Computed values

With DFT-r2SCAN, we obtain for perovskite NdScO$_{3}$ a bulk modulus B$_{0}$ of 174 GPa. With rev-vdW-DF2, we obtain for Al1 C1 O1 Sc1 (R$\bar{3}$m, no. 166) a total magnetic moment per atom of 0.00 μB per atom. With DFT-r2SCAN, we obtain for O7 Sc5 (C2/m, no. 12) a bulk modulus B$_{0}$ of 158 GPa. With r2SCAN with independent particles and HSE06's gap, we obtain for Ga3 In2 La3 O12 (Ia$\bar{3}$d, no. 230) a V$_{d}$ of 40.5. Calculations on MgCdSe2 (Pna21) (temperature: 300) with DFT-r2SCAN yield a lattice contribution to the c-axis thermal conductivity at room temperature from Boltzmann transport theory at the r2SCAN level of 5.27 W/m·K. With a fit to the RPA's screening (on r2SCAN's bands), we obtain for Ga2 Ge4 O11 (P$\bar{1}$, no. 2) an inverse screening length of 1.33 Å⁻¹. With DFT-r2SCAN, we obtain for the (110) surface of Ag2CdSiS4 (Pmn21) a surface formation energy of 0.28 J m-2. Calculations on the (10-12) surface of Gd3Ni7B2 (P63/mmc) with DFT-r2SCAN yield a surface formation energy of 1.77 J m-2. Calculations on Cu2 Hf1 S4 Tl2 (C2/m, no. 12) with r2SCAN's bands fitted to HSE06's (with spin-orbit coupling) yield a SOC-included HSE06 gap of the input bands of 1.07 eV. With DFT-r2SCAN, we obtain for Ba2FeReO6 (Fm-3m) a calculated density of 7.79 g/cm^3, an E$_{compound}$ − E$_{competing}$ phases of -20 meV/atom, a cohesion energy of 5.75 eV/atom and a N(E$_{F}$) of 0.29 per eV per atom. Calculations on malayaite (CaSnSiO$_{5}$) with r2SCANh yield an atomic volume of 12.2 Å^3/atom. Experimentally, CaSnSiO5 (C2/c) has a volume of 12.17 Å³/atom (diffraction). With r2SCAN+rVV10, we obtain for ordered Hg$_{0.75}$Zn$_{0.25}$S (P$\bar{4}$3m, no. 215) a calculated energy gap of 0.40 eV. Calculations on Bi1 Sb2 Te3 (P$\bar{3}$m1, no. 164) with r2SCAN+rVV10 yield a bulk modulus B$_{0}$ of 33 GPa. Calculations on Cu1 Hf2 Si2 (C2/m, no. 12) with DFT-r2SCAN yield a plasma frequency anisotropy ω$_{p}$,mid/ω$_{p}$,max along the principal axes of 0.84, a solar absorptivity of a planar surface of 48 %, a T$_{vis}$ (daylight, 10 nm thick film) of 24 %, a LSPR quality factor −ε′/ε″ (λ = 633 nm) of 0.00, a reflectivity at 633 nm of 49 % and a ΔR between polarizations at 633 nm of 6 points. With DFT-r2SCAN, we obtain for Mn1 S3 V1 (P$\bar{1}$, no. 2) (wavelength: 633, thickness: 10) a solar absorptivity of a planar surface of 64 %, a T$_{vis}$ (daylight, 10 nm thick film) of 44 %, a width of the hyperbolic energy window of 0.00 eV, a ΔR between polarizations at 633 nm of 7 points, an average C$_{abs}$/V of a small sphere in water (λ = 400–700 nm) of 11.0 μm² per μm³ and an average C$_{abs}$/V of a small sphere in water (λ = 700–1350 nm) of 5.0 μm² per μm³. Calculations on Ni3Sn-type Sc$_{3}$In with r2SCAN, with independent particles yield an extinction coefficient κ of the film at a wavelength of 365 nm of 2.19 and a n (film, λ = 365 nm) of 2.10.